Computed values

With PBE+D3(BJ), we obtain for WMo3S8 in Imm2 (-1.5% biaxial strain in the (010) plane) a volume per atom of 16.9 Å3/atom. Experimentally, unstrained V2O5 (Pmmn) has a volume of 12.91 Å³/atom (diffraction). Calculations on alpha-V2O5 in Pmmn (under biaxial strain of +1.5% in the (100) plane) with DFT-r2SCAN yield a volume per atom of 12.8 Å3/atom. Experimentally, BaMnSb2 (I4/mmm) at ambient pressure has a volume of 31.22 Å³/atom (diffraction). Calculations on tetragonal BaMnSb2 in I4/mmm (at a pressure of 4 GPa) with DFT-PBEsol yield a volume per atom of 26.6 Å3/atom. Calculations on Pb2FeBiO6 in Fm-3m with MACE-MPA-0 (machine-learned potential) (remark: not the ground state) yield a volume per atom of 14.1 Å3/atom. With GFN1-xTB (tight binding), we obtain for rhombohedral In4GaP3As2 in R3m (under biaxial strain of -1.2% in the (0001) plane) a volume per atom of 25.6 Å3/atom. As measured, K2SnCl6 (P4/mnc) has a volume of 27.61 Å³/atom (diffraction). Calculations on tetragonal K2SnCl6 in P4/mnc with DFT-PBEsol yield a volume per atom of 27.5 Å3/atom. In experiments on RhFe (Pm-3m), the volume is 13.41 Å³/atom (diffraction). With PET-OMat-S (machine-learned potential), we obtain for RhFe in Cmmm a volume per atom of 13.5 Å3/atom. Calculations on orthorhombic Co2NiCu2 in Imm2 (under biaxial strain of -0.5% in the (010) plane) with DFT-PBEsol yield a volume per atom of 10.7 Å3/atom. With DFT-PBE, we obtain for trigonal YAl4BN6 in P3m1 a volume per atom of 11.0 Å3/atom. As measured, Bi2Se3 (R-3m) has a volume of 28.38 Å³/atom (diffraction). With PBEsol+D3(BJ), we obtain for rhombohedral Bi2Se3 in R-3m a volume per atom of 26.6 Å3/atom. Calculations on monoclinic Ti4RuNi3Si4 in Pm with DFT-r2SCAN yield a volume per atom of 13.3 Å3/atom. With SevenNet-l3i5 (machine-learned potential), we obtain for rhombohedral Ca4ZnO5 in R-3m a volume per atom of 13.3 Å3/atom.